rev-vdW-DF2 gives MoReS$_{2}$Se$_{2}$ (#187) ((0001) biaxial strain, ε$_{∥}$ = +1.5%, ε$_{⊥}$ = 0) a calculated band gap of 0.00 eV.

DFT (LDA) predicts that NbW$_{2}$ReTe$_{8}$ (#25) (remark: doubtful: it includes the strain energy of another functional's geometry) has a formation energy of -0.17 eV per atom.

DFT-PBE gives TiWO5 (Pmn21) (+2.25% shear strain between [010] and [001]) a calculated smallest direct gap of 1.627 eV.

DFT-PBE predicts that InGaAlN$_{3}$ (#8) (uniaxial [100] strain of +3%, laterally clamped) (remark: doubtful) has a hole mass (harmonic mean over directions) of 0.411 m_e.

rev-vdW-DF2 gives ScGe$_{2}$SbS$_{5}$ (#156) a hole mass (harmonic mean over directions) of 1.208 m_e.

PET-OMat-S+D3(BJ) (machine-learned potential) predicts that InGa$_{3}$TeSe$_{3}$ (#156) has an elastic constant C44 of 8.72 GPa and a Poisson's ratio (Hill average) of 0.273.

GLLB-SC gives W$_{3}$MoS$_{2}$Se$_{6}$ (#6) (-1.5% [010] uniaxial strain) a calculated band gap of 1.32 eV.

DFT-PBE gives Si$_{2}$GeO$_{6}$ (#5) a formation energy of -2.39 eV per atom.

WC gives InBeP (#129) (remark: doubtful: it includes the strain energy of another functional's geometry) a formation energy of -0.10 eV per atom.

GFN1-xTB (tight binding) gives GaAl$_{2}$As$_{3}$ (#156) a volume of 22.4 Å³ per atom.

PBEsol+U predicts that lutetium niobate (#4) has a calculated smallest direct gap of 2.726 eV.

mBJ gives K2MgSnO4 (F-43m) a calculated band gap of 4.29 eV.

DFT-PBEsol predicts that NbCrGe (#189) (+3% [0001] uniaxial strain) has a mean transverse strain of -1.006 %.

PET-OMat-S (machine-learned potential) gives orthorhombic platinum silicide ([100]–[001] shear strain: +3.6%) an energy relative to the unstrained cell of 5.883 meV/atom and a shear stress of 3.415 GPa.

DFT (LDA) predicts that Sr2TiSnO6 (I4/m) has a static dielectric constant of 27.7.

DFT-PBE gives Ge5STe4 (I4/mmm) (at 1.5 GPa) a volume of 25.2 Å³ per atom.

DFT-PBE predicts that NbW$_{2}$Mo$_{3}$C$_{6}$ (#156) has a calculated band gap of 0.00 eV.

DFT-PBEsol predicts that TaNb$_{2}$C$_{3}$ (#139) (with the lattice vectors of TaNb$_{2}$N$_{3}$) has a density of states within about 0.2 eV of the Fermi level of 0.289 states/eV per atom.

DFT (r2SCAN) gives PbSiGe2 (P-4m2) (-0.5% biaxial strain in the (001) plane) a density of states within about 0.2 eV of the Fermi level of 0.060 states/eV per atom, an energy relative to the unstrained cell of 0.492 meV/atom and a mean in-plane stress, positive in tension of -0.522 GPa.

PBEsol+U gives ZrWO$_{5}$ (#107) (remark: doubtful) a hole mass (harmonic mean over directions) of 1.503 m_e.

SCAN predicts that CdMg$_{4}$O$_{5}$ (#119) (remark: doubtful) has a hole mass (harmonic mean over directions) of 1.618 m_e.

DFT-PBE predicts that Ti$_{7}$C$_{3}$N$_{4}$ (#107) (P = 1.5 GPa) has a calculated band gap of 0.00 eV.

hybrid DFT (HSE06) predicts that sodium ferrite (#166) (↑↓↑↓ spin stacking of (10$\bar{1}$1) planes) has a net magnetic moment of 0.00 μB per atom.

DFT-PBEsol predicts that Hf$_{2}$GeSiO$_{8}$ (#47) has a calculated band gap of 1.63 eV.

DFT (LDA) predicts that WMo$_{3}$Se$_{5}$Te$_{3}$ (#156) (remark: doubtful) has a mean electron effective mass of 0.71 electron masses.

PW91 predicts that hcp Ru (P63/mmc) (-2.4% biaxial strain in the (10-10) plane, other dimensions held) (remark: without LO-TO splitting) has a highest zone-center phonon frequency of 294 cm⁻¹.

DFT-PBEsol gives antifluorite magnesium plumbide (-3% [001] uniaxial strain) (remark: without LO-TO splitting) a highest zone-center phonon frequency of 225 cm⁻¹.

PET-OMAD-S (machine-learned potential) predicts that Hg4PbSiP4 (Amm2) has a lowest optical phonon at the zone centre (negative if imaginary) of -38.45 cm⁻¹.

DFT (r2SCAN) gives Cs2SnI6 (Fm-3m) (-3% biaxial strain in the (001) plane) a volume of 44.7 Å³ per atom. As measured, unstrained Cs2SnI6 (Fm-3m) has a volume of 43.67 Å³/atom (293 K, diffraction).

optB88-vdW predicts that ScVBr$_{6}$ (#162) has a net magnetic moment of 0.25 μB per atom.

DFT-PBE predicts that SnSi3O8 (Cmmm) (on the lattice of SnGe3O8) has a mean electron effective mass of 0.23 electron masses.

DFT-PBEsol gives GeCO$_{4}$ (#4) (with the lattice vectors of SiCO$_{4}$) a mean distance to the nearest neighbour of 1.499 Å and a mean distance from the Ge site to its 4 nearest neighbours of 1.765 Å.